DFT results

Task: estimate the an estimate of Ce³⁺'s light (PBEsol ΔSCF and a learned potential's force constants, scaled to measurement) result for YAl(BO₃)₂ (R-3).
Answer: estimated Ce³⁺ 5d–4f photoluminescence (PL) energy 3.64 eV

Task: estimate the an estimate of Ce³⁺'s light (r2SCAN+U ΔSCF and a learned potential's force constants, scaled to measurement) result for Ca₂PN₃ (Cmce).
Answer: estimated Ce³⁺ 5d–4f photoluminescence (PL) energy 2.08 eV